tetragonal Hf₄Si₂AsPTe₄ in I4̄2m
functional: r²SCAN
theoretical VBM–CBM gap: 0.00 eV

Zr4W4Al3Ga in Amm2, on the lattice of Zr4Nb4Al3Ga
functional: SOGGA11
theoretical VBM–CBM gap: 0.00 eV

orthorhombic Ta₃Al₅ in Cmmm
functional: LDA
theoretical VBM–CBM gap: 0.00 eV

trigonal ZnNbF₆ in P312
functional: PBEsol+DMFT
theoretical VBM–CBM gap: 0.95 eV

half-Heusler ZrIrSb, -3.6% biaxial strain in the (001) plane, other dimensions held
functional: LDA
theoretical VBM–CBM gap: 1.36 eV
expt.: unstrained ZrIrSb (F-43m): optical gap 1.9 eV (diffuse reflectance)

orthorhombic SrPb₄Se₅ in Immm
functional: B3LYP
theoretical VBM–CBM gap: 1.87 eV

NbAu5 in Cmmm
functional: HSE03
theoretical VBM–CBM gap: 0.00 eV

P in R-3m
functional: rVV10
theoretical VBM–CBM gap: 2.06 eV
expt.: P (orthorhombic layered black phosphorus, Cmce): band gap 0.3 eV (electrical measurements)